Computed values

Within PBEsol, Ni3O4 (Fd-3m) (under biaxial strain of +1% in the (001) plane) (remark: without LO-TO splitting) is found to have an ω_max(Γ) of 641 1/cm. Within r²SCAN, a nanosheet of Sb2SeTe2 is found to have a hole effective mass (harmonic mean over directions) of 0.230 m_e. Within PBE0@PBE, wurtzite SnC (P63mc) (+1.5% biaxial strain in the (0001) plane, other dimensions held) is found to have a calculated band gap E_g of 1.98 eV. CuO (P42/mmc) (-4.5% biaxial strain in the (001) plane) was studied in PBE, where its cell parameter a equals 2.813 angstrom, its unit cell dimension c equals 5.344 angstrom, its mass density equals 6.248 g cm⁻³, its mean NN distance equals 1.940 angstrom, its min. Cu–1NN distance equals 1.940 angstrom and its longest Cu bond length in the first coordination shell equals 1.940 angstrom. Measurements on unstrained CuO (monoclinic, C2/c) find a density of 6.45 g/cm³ (293 K). Within r²SCAN, Ag3CuNi2Sn2 (Pm) (+2% biaxial strain in the (001) plane) is found to have a volume per atom of 16.1 Å3/atom. gray selenium (Se) (under biaxial strain of +1% in the (0001) plane) was studied in PBE+D3(BJ), where its volume per atom equals 24.8 Å3/atom. In experiments on unstrained Se (P3121), the volume is 26.10 Å³/atom (diffraction). HfZr2GeS8 (Pmm2) was studied in HSEsol, where its calculated smallest direct gap equals 0.818 eV. Within PBE, Hg2Zn6S7Se (P3m1) (-2% biaxial strain in the (11-20) plane) is found to have a volume per atom of 21.7 Å3/atom. Within PW91, Ti2VCN2 (C2/m) (under biaxial strain of -1% in the (100) plane) is found to have an average DOS within approximately ±0.4 eV of the Fermi level of 0.432 states/eV per atom. Within LDA, SnGeSe4 (P2/m) (under biaxial strain of -3% in the (100) plane) is found to have a mean in-plane normal stress in the tension-positive convention of -3.896 GPa. Within SevenNet-l3i5 (machine-learned potential), KBe2BO3Cl2 (R32) is found to have a softest optical mode frequency at q = 0 (negative if unstable) of 73.09 1/cm. AlB2-type chromium diboride was studied in SCAN, where its net magnetization equals 0.62 μ_B/atom. nickel (Fm-3m) was studied in PBE, where its C12 equals 158.1 GPa, its C44 equals 129.5 GPa, its maximum local spin moment equals 0.628 μB, its polycrystalline shear wave velocity equals 3.233 km/s and its Debye temperature from elastic constants equals 484.8 K. In experiments on Ni (Fm-3m), the C12 is 147 GPa (fcc, single crystal), the C44 is 118 GPa (fcc, single crystal), the ordered moment is 0.6 μB (for Ni, reduced to saturation at 0 K), the transverse speed of sound is 2.96 km/s (293 K, isotropic solid) and the Debye temperature is 474 K (from elastic constants, room-temperature elastic data). Within PBEsol, CeAlGe (I41md) ([100] axis strained uniaxially by -1.5%) is found to have a net magnetization of 0.30 μ_B/atom. When unstrained CeAlGe (I41md) is measured, the saturation moment per atom is 0.2667 μB (in a saturating field, along a, 1.8 K, vibrating-sample magnetometry at 140 kOe). Zr3TiO8 (I-42m) (under biaxial strain of +2% in the (110) plane) was studied in GW (G0W0@PBE), where its calculated smallest direct gap equals 5.206 eV. Co2Pd (P-3m1) ([0001] axis strained uniaxially by -0.75%) was studied in PBEsol, where its average DOS within approximately ±0.2 eV of the Fermi level equals 0.885 states/eV per atom, its Fermi-surface average of v_F equals 3.646 10⁵ m/s, its spin polarisation in the vicinity of the Fermi level equals -62.94 % and its maximum local spin moment equals 1.789 μB.